Within DFT (PBEsol), ordered AlSb₀.₇₅P₀.₂₅ (P4̄3m) is found to have a theoretical density of 3.922 g/cm3, a mean nearest-neighbour (NN) spacing of 2.514 Å, a length of lattice vector a of 5.976 Å, a mean interatomic distance between antimony and its 4 nearest neighbouring atoms of 2.642 Å and a mean interatomic distance between phosphorus and its 4 nearest neighbouring atoms of 2.437 Å.
Within DFT (PBEsol), InB2P2As (P3m1) is found to have a theoretical density of 4.693 g/cm3, a mean nearest-neighbour (NN) spacing of 2.094 Å, a length of lattice vector a of 3.493 Å, a c lattice constant of 9.154 Å and an average distance from the B site to its 4 nearest neighbors of 2.087 Å.
Within DFT (PBEsol), ordered Sc₀.₅Al₀.₅N (P4̄m2) is found to have a theoretical density of 3.378 g/cm3, a mean nearest-neighbour (NN) spacing of 1.967 Å, a length of lattice vector a of 3.252 Å, a c lattice constant of 4.644 Å and an average distance from the Sc site to its 4 nearest neighbors of 2.068 Å.
InB₃N₄ (P4̄3m) (biaxially strained by +0.75% in the (001) plane) was studied in DFT (PBEsol), where its theoretical density equals 5.251 g/cm3, its mean nearest-neighbour (NN) spacing equals 1.706 Å, its smallest first-neighbour distance of indium equals 1.967 Å, its first-shell In bond distance (max.) equals 1.967 Å and its out-of-plane strain ε_⊥ for the (001) orientation equals -0.618 %.
Within DFT (PBEsol), ordered Cd₀.₅Zn₀.₅Se (R3m) is found to have a theoretical density of 5.523 g/cm3, a mean nearest-neighbour (NN) spacing of 2.491 Å, a length of lattice vector a of 4.134 Å, a c lattice constant of 20.46 Å and an average distance from the Cd site to its 4 nearest neighbors of 2.605 Å.
NiAgAl (I4mm) was studied in DFT (PBEsol), where its theoretical density equals 7.902 g/cm3, its mean nearest-neighbour (NN) spacing equals 2.505 Å, its length of lattice vector a equals 2.967 Å, its c lattice constant equals 9.237 Å and its average distance from the Ag site to its 14 nearest neighbors equals 2.813 Å.
Within DFT (PBEsol), ordered Hf₀.₅Zr₀.₅C (P4/nmm) (superlattice with a 2 + 2 repeat) is found to have a theoretical density of 9.777 g/cm3, a mean nearest-neighbour (NN) spacing of 2.305 Å, a length of lattice vector a of 3.279 Å, a c lattice constant of 9.278 Å, a mean interatomic distance between zirconium and its 6 nearest neighbouring atoms of 2.325 Å and a mean interatomic distance between hafnium and its 6 nearest neighbouring atoms of 2.314 Å.
Within DFT (PBEsol), MoWN (I4̄m2) is found to have a theoretical density of 13.74 g/cm3, a mean nearest-neighbour (NN) spacing of 2.086 Å, a length of lattice vector a of 4.228 Å, a c lattice constant of 7.943 Å and an average distance from the W site to its 3 nearest neighbors of 2.100 Å.
Within DFT (PBEsol), Ca2SeO (P4/mmm) is found to have a theoretical density of 3.591 g/cm3, a mean nearest-neighbour (NN) spacing of 2.724 Å, a mean interatomic distance between oxygen and its 6 nearest neighbouring atoms of 2.726 Å and a mean interatomic distance between selenium and its 6 nearest neighbouring atoms of 2.726 Å.
When LiMgN (F-43m) is measured, a = 4.97 Å (filled zincblende). When LiMgN (antifluorite type) is measured, the density is 2.41 g/cm³. Within DFT (PBEsol), LiMgN (F-43m) is found to have a theoretical density of 2.455 g/cm3, a mean nearest-neighbour (NN) spacing of 2.150 Å, a length of lattice vector a of 4.965 Å and an average distance from the Mg site to its 4 nearest neighbors of 2.150 Å.
ordered Ti₀.₅Hf₀.₅Si₀.₅Ge₀.₅ (Cmm2) was studied in r2SCAN meta-GGA, where its theoretical density equals 8.104 g/cm3, its mean nearest-neighbour (NN) spacing equals 2.614 Å, its length of lattice vector a equals 3.783 Å, its unit cell dimension b equals 4.725 Å, its c lattice constant equals 7.499 Å and its average distance from the Hf site to its 12 nearest neighbors equals 2.942 Å.
In experiments on unstrained GaAs (zincblende, F-43m), the density is 5.32 g/cm³ (300 K). zinc-blende GaAs (F-43m) (+1.2% uniaxial strain along [110]) was studied in DFT (PBEsol), where its theoretical density equals 5.255 g/cm3, its mean nearest-neighbour (NN) spacing equals 2.453 Å, its smallest first-neighbour distance of arsenic equals 2.453 Å, its first-shell As bond distance (max.) equals 2.462 Å and its mean ε_trans equals -0.296 %.
Within DFT (PBEsol), OsSe₂ (Pnnm) is found to have a theoretical density of 10.55 g/cm3, a mean nearest-neighbour (NN) spacing of 2.449 Å, a length of lattice vector a of 4.843 Å, a unit cell dimension b of 5.957 Å, a c lattice constant of 3.800 Å and an average distance from the Os site to its 6 nearest neighbors of 2.461 Å.
Within DFT (PBEsol), BaPbMo2O8 (I-4) is found to have a theoretical density of 5.931 g/cm3, a mean nearest-neighbour (NN) spacing of 1.923 Å, a length of lattice vector a of 5.509 Å, a c lattice constant of 12.26 Å, a mean interatomic distance between barium and its 8 nearest neighbouring atoms of 2.697 Å and a mean interatomic distance between lead and its 8 nearest neighbouring atoms of 2.641 Å.
Within DFT (PBEsol), ordered PbTe₀.₅Se₀.₅ (P4/mmm) is found to have a theoretical density of 8.351 g/cm3, a mean nearest-neighbour (NN) spacing of 3.135 Å, a mean interatomic distance between selenium and its 6 nearest neighbouring atoms of 3.137 Å and a mean interatomic distance between tellurium and its 6 nearest neighbouring atoms of 3.137 Å.
LuYP₂O₈ (I4̄m2) was studied in DFT (PBEsol), where its theoretical density equals 5.389 g/cm3, its mean nearest-neighbour (NN) spacing equals 1.669 Å, its length of lattice vector a equals 6.840 Å, its c lattice constant equals 5.979 Å, its mean interatomic distance between lutetium and its 8 nearest neighbouring atoms equals 2.307 Å and its mean interatomic distance between yttrium and its 8 nearest neighbouring atoms equals 2.320 Å.
Sn₂Pb (Fm3̄m) was studied in DFT (PBEsol), where its theoretical density equals 7.515 g/cm3, its mean nearest-neighbour (NN) spacing equals 3.172 Å, its length of lattice vector a equals 7.325 Å and its average distance from the Pb site to its 8 nearest neighbors equals 3.172 Å.
Within DFT (PBEsol), AlB₂As₃ (I4̄m2) is found to have a theoretical density of 4.595 g/cm3, a mean nearest-neighbour (NN) spacing of 2.164 Å, a length of lattice vector a of 3.551 Å, a c lattice constant of 15.66 Å and a mean first-shell distance ⟨R⟩ for the As site of 2.120 Å.
Within DFT (PBEsol), Al₂MoTi (I4/mmm) is found to have a theoretical density of 5.407 g/cm3, a mean nearest-neighbour (NN) spacing of 2.718 Å, a length of lattice vector a of 3.844 Å, a c lattice constant of 8.222 Å and an average distance from the Mo site to its 12 nearest neighbors of 2.782 Å.
CdMgS2 (R3m) was studied in DFT (PBEsol), where its theoretical density equals 3.526 g/cm3, its mean nearest-neighbour (NN) spacing equals 2.466 Å, its length of lattice vector a equals 4.066 Å, its c lattice constant equals 19.82 Å and its average distance from the Mg site to its 4 nearest neighbors equals 2.457 Å.
Cu3Au-type Rh₃Hf (biaxially strained by -1.2% in the (001) plane) was studied in DFT (PBEsol), where its theoretical density equals 13.86 g/cm3, its mean nearest-neighbour (NN) spacing equals 2.721 Å, its smallest first-neighbour distance of rhodium equals 2.721 Å, its first-shell Rh bond distance (max.) equals 2.755 Å and its out-of-plane strain ε_⊥ for the (001) orientation equals 1.245 %.
Within DFT (PBEsol), ordered KI₀.₅Cl₀.₅ (P4/mmm) is found to have a theoretical density of 2.651 g/cm3, a mean nearest-neighbour (NN) spacing of 3.352 Å, a mean interatomic distance between chlorine and its 6 nearest neighbouring atoms of 3.352 Å and a mean interatomic distance between iodine and its 6 nearest neighbouring atoms of 3.352 Å.
Within r2SCAN meta-GGA, Ru₃Al₂Ti (P4/mmm) is found to have a theoretical density of 8.204 g/cm3, a mean nearest-neighbour (NN) spacing of 2.604 Å, a length of lattice vector a of 3.026 Å, a c lattice constant of 8.956 Å and an average distance from the Al site to its 14 nearest neighbors of 2.776 Å.
Measurements on unstrained W2Zr (Cu2Mg type, Fd-3m) find a density of 14.31 g/cm³. C15 W₂Zr (biaxially strained by -0.5% in the (110) plane) was studied in DFT (PBEsol), where its theoretical density equals 14.08 g/cm3, its mean nearest-neighbour (NN) spacing equals 2.821 Å, its smallest first-neighbour distance of tungsten equals 2.666 Å, its first-shell W bond distance (max.) equals 2.692 Å and its out-of-plane strain ε_⊥ for the (110) orientation equals 0.475 %.
Experiment gives Nb2CS (P63/mmc) a = 3.279, c = 11.49 Å (293 K, powder XRD). Within DFT (PBEsol), Nb₂CS MAX phase is found to have a theoretical density of 7.138 g/cm3, a mean nearest-neighbour (NN) spacing of 2.291 Å, a length of lattice vector a of 3.266 Å, a c lattice constant of 11.58 Å and an average distance from the Nb site to its 3 nearest neighbors of 2.190 Å.
Experiment gives CdS (F-43m) a density of 4.83 g/cm³ (cubic, 298 K) and a = 5.818 Å. Within DFT (PBEsol), zinc-blende CdS (F4̄3m) is found to have a theoretical density of 4.859 g/cm3, a mean nearest-neighbour (NN) spacing of 2.522 Å, a length of lattice vector a of 5.823 Å and a shortest interatomic distance involving Cd of 2.522 Å.
Within DFT (PBEsol), ordered Ta₀.₇₅Nb₀.₂₅C (Pm3̄m) is found to have a theoretical density of 12.95 g/cm3, a mean nearest-neighbour (NN) spacing of 2.221 Å, a length of lattice vector a of 4.442 Å and an average distance from the Nb site to its 6 nearest neighbors of 2.221 Å.
Within DFT (PBEsol), AlZr₂N (P6₃/mmc) is found to have a theoretical density of 5.770 g/cm3, a mean nearest-neighbour (NN) spacing of 2.428 Å, a length of lattice vector a of 3.223 Å, a c lattice constant of 14.30 Å and an average distance from the Zr site to its 3 nearest neighbors of 2.248 Å.
In experiments on TiCl2 (C6, P-3m1), the density is 3.13 g/cm³. TiCl₂ (Fm3̄m) was studied in DFT (PBEsol), where its theoretical density equals 3.441 g/cm3, its mean nearest-neighbour (NN) spacing equals 2.650 Å, its length of lattice vector a equals 6.120 Å and its average distance from the Cl site to its 4 nearest neighbors equals 2.650 Å.
Within DFT (PBEsol), ZrSiO (P4/nmm) is found to have a theoretical density of 5.754 g/cm3, a mean nearest-neighbour (NN) spacing of 2.231 Å, a length of lattice vector a of 3.280 Å, a c lattice constant of 7.258 Å and an average distance from the O site to its 5 nearest neighbors of 2.348 Å.
V₂TaB₆ (R3̄m) was studied in DFT (PBEsol), where its theoretical density equals 7.824 g/cm3, its mean nearest-neighbour (NN) spacing equals 1.931 Å, its length of lattice vector a equals 5.231 Å, its c lattice constant equals 9.340 Å, its mean interatomic distance between tantalum and its 12 nearest neighbouring atoms equals 2.343 Å and its mean interatomic distance between vanadium and its 12 nearest neighbouring atoms equals 2.335 Å.
In experiments on AuLuGe (P63mc), a = 4.378, c = 7.114 Å (diffraction). Within DFT (PBEsol), AuLuGe (P6₃mc) is found to have a theoretical density of 12.65 g/cm3, a mean nearest-neighbour (NN) spacing of 2.707 Å, a length of lattice vector a of 4.382 Å, a c lattice constant of 7.020 Å and an average distance from the Lu site to its 12 nearest neighbors of 3.090 Å.